Formula, Symmetry, Case, measured, Method, Result
CrSnF7, "Imma, #74", -, -, DFT (r2SCAN), net magnetization 0.00 Bohr magnetons per atom
PtSb2(PO4)2(P2O7)2, R-3, -, -, G0W0@r2SCAN, computed Eg (G0W0) 3.82 eV
Tl3PbAl7S13, "R3c, #161", P_S defect, -, "the study of a defect (r2SCAN, against HSE06's band edges, with one trapped carrier's self-interaction removed)", mid-gap defect formation energy in the most favourable chemical-potential limit 0.43 eV
Cu2HfCl6, "R-3, #148", (0001) slab, -, r2SCAN+rVV10, depth of the valence band maximum below the vacuum level in semilocal DFT 6.00 eV; CBM depth below vacuum (semi-local functional) 3.83 eV
CdGa15As15Po, "Cm, #8", -, -, r2SCANh, net magnetization 0.00 Bohr magnetons per atom
AlVN2, "P63/mmc, #194", -, -, hybrid DFT (HSE06), K_HSE06 326 GPa; shear modulus (HSE06) 277 GPa; elastic modulus E at the HSE06 level 648 GPa
Dy2O3, R-3c, -, Dy2O3 (Ia-3): volume 15.01 Å³/atom (diffraction), DFT (r2SCAN), volume per atom 14.5 Å³/atom
BaAcAgTe3, Pnma, -, -, r2SCAN+rVV10, volume per atom 35.9 Å³/atom